| Formula | Space group | Case | Method | Result | experimental value |
|---|---|---|---|---|---|
| WSTe | Imm2, no. 44 | 2D sheet, 2 layers | HSE06+D3(BJ) | calculated smallest direct gap 1.645 eV; harmonic average of the effective mass of holes over crystal directions 2.626 mₑ | - |
| Na2KSb | Fm-3m, no. 225 | - | vdW-DF-cx | calculated smallest direct gap 0.908 eV | band gap 1.0 eV |
| ThNF | R-3m, no. 166 | - | r2SCAN+SOC | calculated smallest direct gap 2.550 eV | band gap 3.0 eV (approximate experimental value) |
| ordered Hg0.5Mg0.5Te (11-20) | R3m, no. 160 | 6.9 Å film | HSE06@PBE | calculated smallest direct gap 1.975 eV | - |
| Ca2GeP2 | Cmc21 | - | HSE06 | calculated smallest direct gap 1.108 eV; harmonic average of the effective mass of holes over crystal directions 0.276 mₑ | - |
| YCaO2Cl (010) | C2/m, no. 12 | 7.9 Å film | HSE06 | calculated smallest direct gap 4.868 eV | - |
| ZnGaInO4 | R3m, no. 160 | - | HSE06+D3(BJ) | calculated smallest direct gap 2.963 eV | ZnGaInO4 (R-3m): band gap 3.5 eV (single crystal) |
| ZnCaSi (11-20) | P6_3/mmc, no. 194 | 4.2 Å film | HSE06 | calculated smallest direct gap 0.575 eV | - |
| beta-ZrBaF6 | - | - | PBEsol | calculated smallest direct gap 6.614 eV | - |
| NbAlO4 | C2/c, no. 15 | - | SOGGA | calculated smallest direct gap 2.931 eV | - |
| Sn5PbTe6 (010) | C2/m, no. 12 | 13.4 Å film | SCAN+rVV10 | calculated smallest direct gap 0.603 eV | - |
| CeH2P2O6 | P-3m1 | sheet, 1 layer | HSE06+D3 | calculated smallest direct gap 3.439 eV | - |
| CsClF2 | Pnnm | (001) surface, 9.7 Å film | r2SCAN | calculated smallest direct gap 4.064 eV | - |
| ordered Cd0.5Zn0.5Te (110) | Pmc2_1, no. 26 | 11.5 Å film | HSE12 | calculated smallest direct gap 2.484 eV | - |
| RbLiGeF6 | P312 | (11-20) surface, 7.8 Å film | HISS+SOC | calculated smallest direct gap 6.547 eV | - |
| InScSe2 (11-20) | R3m, no. 160 | 7.6 Å film | r2SCAN | calculated smallest direct gap 0.989 eV | - |
| NaN3 (10-10) | R-3m, no. 166 | 10.5 Å film | r2SCAN | calculated smallest direct gap 1.997 eV | - |
| Ag2CaBa2S4 (010) | C2/m, no. 12 | 4.0 Å film | HSE12 | calculated smallest direct gap 2.976 eV | - |
| YWN3 | Pmc21 | (010) surface, 17.7 Å film | HISS | calculated smallest direct gap 3.078 eV | - |
| Ga5AlN3As3 | P31m | (10-10) surface, 5.3 Å film | HSE06 | calculated smallest direct gap 1.761 eV | - |
| Zn2NBr | Pna2_1, no. 33 | - | HSE06 | calculated smallest direct gap 3.342 eV | band gap 3.28 eV |
| Be2SeTe | I-42d | (110) surface, 7.6 Å film | r2SCAN | calculated smallest direct gap 3.025 eV | - |
| RbScS2 | R-3m | (11-20) surface, 7.6 Å film | r2SCAN+D3(BJ)-ATM | calculated smallest direct gap 2.496 eV | - |
| Rb4Au2O | C2/m | (010) surface, 4.3 Å film | r2SCAN | calculated smallest direct gap 1.548 eV | - |